{"formula": "K2PbMnBr6", "sg": "R-3", "xc": "r2SCAN+U+rVV10", "enthalpy of formation [eV/atom]": -1.5}
{"formula": "InMoO4", "sg": "C2/c", "xc": "r2SCAN+U", "electron effective mass for density of states calculations [mₑ]": 6.8, "effective DOS Nc (T = 300 K) [cm⁻³]": 4.5e+20, "separation between the lowest conduction band and the next one of the same spin [eV]": 0.14, "hole eff. mass [mₑ]": 4.0, "density-of-states mass md* for holes [mₑ]": 7.3, "Nv at room temperature [cm⁻³]": 4.9e+20}
{"formula": "Mg4AgAu", "sg": "C2/m", "xc": "DFT (r2SCAN)", "N_4d(EF) of Ag in states/(eV·Ag atom)": 0.023, "N_5d(EF) of Au in states/(eV·Au atom)": 0.036}
{"formula": "scandium(III) fluoride", "sg": "R-3c", "xc": "DFT (r2SCAN)", "mean atomic volume [Å³ per atom]": 16, "experimental value": "ScF3 (Pm-3m): volume 16.15 Å³/atom (300 K, diffraction)"}
{"formula": "SrYTe2", "sg": "P4/mmm", "xc": "r2SCAN+rVV10", "mean atomic volume [Å³ per atom]": 32}
{"formula": "barium zinc oxysulfide", "sg": "P3m1", "xc": "DFT (r2SCAN)", "electron effective mass for density of states calculations [mₑ]": 0.31, "effective DOS Nc (T = 300 K) [cm⁻³]": 4.3e+18, "ΔE to next CB [eV]": 1.80, "hole eff. mass [mₑ]": 1.1, "density-of-states mass md* for holes [mₑ]": 1.7, "Nv at room temperature [cm⁻³]": 5.5e+19}
{"formula": "LaCrTaO6", "sg": "P-31c", "xc": "hybrid DFT (HSE06)", "computed energy band gap [eV]": 2.3}
{"formula": "C16H12CoN2O6", "sg": "P21/c", "xc": "r2SCAN+rVV10", "average Bader volume of N [Å3]": 21.6, "average Bader volume of H [Å3]": 4.7, "average Bader volume of Co [Å3]": 9.1, "average Bader volume of C [Å3]": 9.6, "average Bader volume of O [Å3]": 15.0}